Calculated properties

monoclinic ZnCdTaN3 (space group #8) ((2,2) superlattice) was studied in r2SCAN, where its ρ equals 7.897 g/cm³, its mean nearest-neighbour distance equals 1.997 Å, its a equals 5.929 Å, its length of lattice vector b equals 10.16 Å, its length of lattice vector c equals 11.19 Å and its β (conventional cell) equals 90.36 °. Within r2SCAN, monoclinic LaZrScSi (space group #12) ((2,2) superlattice) is found to have a ρ of 5.021 g/cm³, a mean nearest-neighbour distance of 2.960 Å, an a of 20.99 Å, a length of lattice vector b of 4.359 Å, a length of lattice vector c of 8.767 Å and a β (conventional cell) of 90.04 °. orthorhombic LaYNi2Au (space group #38) ((3,3) superlattice) was studied in r2SCAN, where its ρ equals 8.910 g/cm³, its mean nearest-neighbour distance equals 2.650 Å, its a equals 3.756 Å, its length of lattice vector b equals 3.875 Å, its length of lattice vector c equals 41.66 Å and its avg. distance from La to its 10 NNs equals 3.080 Å. tetragonal ordered Mg0.5Zn0.5SnSb2 (space group #82) ((1,1) superlattice) was studied in HSE06, where its ρ equals 5.097 g/cm³, its mean nearest-neighbour distance equals 2.731 Å, its a equals 6.430 Å, its length of lattice vector c equals 12.83 Å, its avg. distance from Zn to its 4 NNs equals 2.679 Å and its avg. distance from Mg to its 4 NNs equals 2.804 Å. rhombohedral CsLaS2 (space group #166) was studied in PBEsol, where its ρ equals 4.424 g/cm³, its mean nearest-neighbour distance equals 3.041 Å, its a equals 4.285 Å, its length of lattice vector c equals 23.79 Å and its avg. distance from La to its 6 NNs equals 2.890 Å. When it is measured, a = 4.303, c = 24.088 Å. Within r2SCAN, SrCaMg4In2O2 (space group P4/mmm) (1 + 1 superlattice) is found to have a ρ of 4.130 g/cm³, a mean nearest-neighbour distance of 2.464 Å, an a of 4.477 Å, a length of lattice vector c of 9.761 Å, an avg. distance from Ca to its 2 NNs of 2.348 Å and an avg. distance from Sr to its 2 NNs of 2.533 Å. Within r2SCAN, tetragonal Mn2FeIr2CoAl2 (space group #115) is found to have a ρ of 10.46 g/cm³ and an avg. distance from Al to its 8 NNs of 2.577 Å. eta carbide (Fe2C) was studied in PBEsol, where its ρ equals 7.561 g/cm³, its mean nearest-neighbour distance equals 1.891 Å, its a equals 4.242 Å, its length of lattice vector b equals 4.599 Å, its length of lattice vector c equals 2.785 Å and its avg. distance from Fe to its 3 NNs equals 1.898 Å. Measurements on Fe2C (Pnnm) find a = 4.318 Å (nanostructure, quoted experiment, on the paper's own axes). Measurements on Fe2C (phase not stated) find a density of 7.16 g/cm³ (X-ray density).